{"compound": "BiBa2Sb2", "space_group": "Immm", "method": "r²SCAN+rVV10", "ΔE_f [eV atom⁻¹]": -1.02}
{"compound": "LiLuF4", "space_group": "I41/amd", "method": "DFT-r2SCAN", "volume per atom [A^3/atom]": 12.6}
{"compound": "Sc3SnC", "space_group": "Pm-3m", "method": "DFT-r2SCAN", "optical transmission window width above the lowest-energy plasmon [eV]": 0.25, "width of the hyperbolic energy window [eV]": 0.00, "chroma √(a*² + b*²)": 5, "color coordinate L*": 73, "a* (CIE 1976 L*a*b*)": 0.00, "CIELAB b*": 5}
{"compound": "TlTaS2", "space_group": "P-6m2", "method": "r²SCAN, for the best-conducting or the mean polarisation", "ħω_p of the lowest plasmon (most conductive polarisation or polarisation average) [eV]": 1.63}
{"compound": "ZnLaGeO", "space_group": "P4/nmm", "method": "DFT-r2SCAN", "total magnetic moment per atom [μ_B/atom]": 0.00}
{"compound": "NaRhH3", "space_group": "P63/mmc", "method": "DFT-r2SCAN", "largest site-resolved magnetic moment [μ_B]": 0.20, "volume magnetization μ_0M [T]": 0.00, "absolute value of the spin polarization at E_F [%]": 0.0, "energy gain of the FM state over the most stable alternative spin configuration [meV per magnetic atom]": -5}
{"compound": "ZnPd5Se", "space_group": "P4/mmm", "method": "r²SCAN+rVV10, from the Fermi surface", "mean intraband plasma frequency [eV]": 2.98}
{"compound": "Tl2Se3", "space_group": "C2/c", "method": "r²SCAN+rVV10", "frequency of the lowest-lying optic mode at the zone centre [cm⁻¹]": -36, "top of the phonon spectrum at Γ with the LO–TO correction applied [cm⁻¹]": 245}
{"compound": "Hg2Sb3Br", "space_group": "C2/c", "system": "start: r²SCAN", "method": "GW (G₀W₀@r²SCAN)", "theoretical bandgap [eV]": 1.28}
{"compound": "ordered SrZr0.5Ti0.5O3", "space_group": "P4/mmm", "method": "an independent-particle absorption spectrum (r²SCAN, shifted to HSE06's gap)", "double refraction for 589 nm light": 0.013, "optical constant n at 589 nm": 2.14, "theoretical blueshift of the optical absorption onset from the electronic band gap [eV]": 0.63}
{"compound": "CsMnBr3", "space_group": "P63/mmc", "method": "r²SCAN+U+rVV10", "conduction-band density of states effective mass [m_0]": 2.89, "minimum CB to CB+1 separation ΔE_min around the CBM [eV]": 0.00, "smallest principal value of the conduction-band effective mass tensor [m_0]": 2.70, "electron effective mass in the heaviest direction [m_0]": 18.72, "interband spacing to the next-higher band at the electron band edge [eV]": 0.14, "hole density-of-states effective mass [m_0]": 6.30}
{"compound": "Ag2CaS2", "space_group": "P-3m1", "method": "DFT-r2SCAN", "electronic contribution to the dielectric constant": 6.45, "frequency of the lowest-lying optic mode at the zone centre [cm⁻¹]": 79, "top of the phonon spectrum at Γ with the LO–TO correction applied [cm⁻¹]": 293, "mean polar phonon frequency [cm⁻¹]": 150}
{"compound": "ScRbO2", "space_group": "P6_3/mmc", "method": "DFT-r2SCAN", "volume per atom [A^3/atom]": 14.6, "experiment": "volume = 14.63 Å³/atom (diffraction)"}
{"compound": "Nb2TiSr3O10", "space_group": "Cmcm", "method": "r²SCAN, of the electrons alone, at long wavelengths", "optical refractive index": 2.215, "n_max − n_min": 0.101}
{"compound": "BiYLi2S4", "space_group": "R-3m", "method": "DFT-PBE", "hole density-of-states effective mass [m_0]": 3.402, "splitting between the top two valence bands at the VBM [eV]": 0.71}
{"compound": "Ni2ScSi2", "space_group": "I4/mmm", "method": "phonons alone in r²SCAN, at 300 K", "electron MFP at 300 K from r²SCAN [nm]": 6.6}
{"compound": "LiCaN", "space_group": "Pnma", "method": "r²SCAN+rVV10", "total magnetic moment per atom [μ_B/atom]": 0.00}
{"compound": "WVLi2O6", "space_group": "P1", "method": "DFT-r2SCAN", "total magnetic moment per atom [μ_B/atom]": 0.00}
{"compound": "AlKH4", "space_group": "Cmcm", "method": "DFT-HSE06", "theoretical bandgap [eV]": 3.49}
{"compound": "fluorite-type NbH2", "space_group": "Fm-3m", "method": "DFT-PBEsol", "smallest principal value of the phonon-limited resistivity tensor at 300 K [μΩ cm]": 11.38, "resistivity anisotropy ρ_max/ρ_min": 1.00, "phonon-limited electrical resistivity at 77 K from the Ziman formula [μΩ cm]": 1.42, "phonon-limited temperature coefficient of resistivity α (300 K) [% per K]": 0.39, "electron momentum relaxation time at 300 K (Drude model) [fs]": 11.8, "DFT-PBEsol intraband plasma frequency [eV]": 6.02}
{"compound": "IrYC", "space_group": "P4/mmm", "method": "DFT (LDA)", "total magnetic moment per atom [μ_B/atom]": 0.00}
{"compound": "PbTi2C MAX phase", "method": "DFT-r2SCAN", "total magnetic moment per atom [μ_B/atom]": 0.00}
{"compound": "InI3", "space_group": "R-3", "method": "r²SCAN+rVV10", "ΔE_f [eV atom⁻¹]": -0.62, "experiment": "InI3 (monoclinic, P21/c): formation enthalpy = -234.7 kJ/mol, or -0.6081 eV/atom (298 K)"}
{"compound": "Na6H2TeS", "space_group": "I-42m", "method": "r²SCAN+rVV10", "ΔE_f [eV atom⁻¹]": -0.80}
{"compound": "Cd2P2Se6", "space_group": "P-31m", "method": "rev-vdW-DF2", "theoretical bandgap [eV]": 0.83, "experiment": "Cd2P2Se6 (rhombohedral, R-3): band gap = 2.28 eV"}
{"compound": "Ga2Sr2S", "space_group": "R-3m", "method": "DFT-PBEsol", "square-wire resistivity ρ (w = 8 nm, T = 300 K) [μΩ cm]": 62.6}
{"compound": "Ir3Te5Se", "space_group": "P31m", "method": "r²SCAN+rVV10", "ΔE_f [eV atom⁻¹]": -0.30}
{"compound": "Pd2BaSb2", "space_group": "I4/mmm", "method": "DFT-r2SCAN", "crystal density [g cm⁻³]": 7.89, "energy above the convex hull of competing phases [meV atom⁻¹]": 8, "atomisation energy per atom [eV atom⁻¹]": 3.92, "N(E_F) [per eV per atom]": 0.39}
{"compound": "LaRbSe2", "space_group": "R-3m", "system": "temperature: 300", "method": "Boltzmann equation in r²SCAN+rVV10", "direction-averaged lattice thermal conductivity κ_L at 300 K from dispersion-corrected r2SCAN [W/m-K]": 3.10, "lattice thermal conductivity along the least conductive direction at 300 K (BTE, r2SCAN) [W/m-K]": 1.92, "r2SCAN Boltzmann-transport lattice thermal conductivity anisotropy (highest/lowest direction) at 300 K": 1.93, "average phonon broadening relative to mode frequency at 300 K from the BTE with the r2SCAN functional [%]": 1.3, "proportion of κ_L due to wave-like phonon tunnelling at 300 K (Boltzmann equation, r2SCAN) [%]": 2}
{"compound": "AtO3H", "space_group": "P2_12_12_1", "method": "r²SCAN+D4", "volume per atom [A^3/atom]": 11.0}
{"compound": "Ir2RbP2", "space_group": "I4/mmm", "method": "DFT-r2SCAN", "300 K resistivity of 8-nm-wide square nanowires calculated with the r²SCAN functional [μΩ cm]": 36.0}
{"compound": "ZnCdLi", "space_group": "Pnma", "method": "DFT-r2SCAN", "volume per atom [A^3/atom]": 16.8}